DFT results

Calculations on LiSrAs (P-6m2) with r2SCAN yield a cell volume per atom of 24 Å³/atom. Experiment gives LiSrAs (Pnma) a volume of 23.13 Å³/atom (295 K, diffraction).